Calculated properties

[GW (G0W0@r2SCAN)] orthorhombic perovskite strontium zirconate [Pnma], +2% biaxial strain parallel to (001), zero out-of-plane strain: computed VBM–CBM gap = 5.31 eV
[r2SCAN] Hf3NbCN3 [Pm-3m]: density of states within about 0.2 eV of the Fermi energy = 0.325 states/eV per atom
[r2SCAN+D3(BJ)] baddeleyite-type NbNO [P21/c]: average volume per atom = 10.6 Å³ per atom [lab value: volume = 10.65 Å³/atom (diffraction)]
[SevenNet-l3i5 (machine-learned potential)] Cu2SiS3 [Cmc21], -3% biaxial strain parallel to (001), zero out-of-plane strain: strain energy = 19.98 meV atom⁻¹, mean in-plane stress σ_∥ (positive = tensile) = -6.393 GPa
[PBEsol] Ca6Al2O [C2/m]: formation energy = -0.75 eV atom⁻¹
[r2SCAN] LaMg2Ag4 [I4/mmm], with the lattice vectors of SrMg2Ag4: ab-plane electron-phonon resistivity at 300 K = 22.18 uOhm cm, phonon-induced electrical resistivity in the c direction at 300 K = 19.17 uOhm cm, λ_ep = 0.443, electron mean free path at 300 K = 7.031 nm
[r2SCAN] SrMgScPt2 [I-4m2], with the lattice vectors of SrMgTiPt2: mean nearest-neighbor separation = 2.769 Å, average nearest-neighbor distance at the 4-coordinate Sc site = 2.652 Å
[PET-OMAD-S (machine-learned potential)] TiPt6Pd [P4/mmm], under 15 GPa: lowest q = 0 optical phonon frequency ν_opt (minus sign if imaginary) = 97.98 1/cm
[PBEsol] LuScGe2O7 [C2]: bulk modulus B_0 = 138 GPa
[PBEsol] GeSi5 [P3m1]: lowest q = 0 optical phonon frequency ν_opt (minus sign if imaginary) = 83.49 1/cm, orientation-averaged phonon thermal conductivity at 300 K = 59.33 W m⁻¹ K⁻¹, κ_L perpendicular to c at 300 K = 66.12 W m⁻¹ K⁻¹, direction-averaged lattice contribution to the thermal conductivity at 300 K with every element isotopically pure = 65.91 W m⁻¹ K⁻¹
[LDA] ScNbS4 [P2/c]: computed VBM–CBM gap = 0.00 eV
[HSE06] hexagonal cadmium sulfide, [0001] axis strained uniaxially by +2%: computed VBM–CBM gap = 2.15 eV [lab value: unstrained CdS (P63mc): band gap = 2.42 eV]
[BLYP] ScCo2CSi [Fmm2]: average volume per atom = 11.7 Å³ per atom
[PBEsol] Fe3CoSn8 [P422] (remark: not the ground state; doubtful: the cell isn't fully relaxed): formation energy = -0.07 eV atom⁻¹
[r2SCAN] chromium diantimonide (CrSb2) [I4/mcm]: total magnetic moment per atom = 1.03 μB/atom [lab value: saturation moment per atom = 0.4 μB (saturation moment)]
[SG4] CdRh2In [Fm-3m]: density of states within about 0.2 eV of the Fermi energy = 0.360 states/eV per atom, Fermi-surface average of v_F = 6.007 10⁵ m/s
[PBEsol] VTi2SiC4 [P3m1]: computed VBM–CBM gap = 0.00 eV
[r2SCAN] MgZnTe2 [I-42d] (remark: without LO-TO splitting): ω_max(Γ) = 260 1/cm
[M05-2X] HgInGaTe4 [I-4]: computed VBM–CBM gap = 3.75 eV
[r2SCAN] TaGe [P213]: lattice parameter a = 5.109 Å, mass density = 12.63 g cm⁻³, mean nearest-neighbor separation = 2.588 Å
[mBJ] Mg2Zn2CdS5 [Cm]: computed VBM–CBM gap = 3.65 eV
[LDA] Ag2CaSnS4 [I-42m]: formation energy = -0.77 eV atom⁻¹
[optB86b-vdW] WCr2 [Fd-3m]: average volume per atom = 12.8 Å³ per atom
[r2SCAN+D3(BJ)] KSnFI2 [P21/m]: directional harmonic mean hole mass ⟨1/m_h*⟩⁻¹ = 1.102 mₑ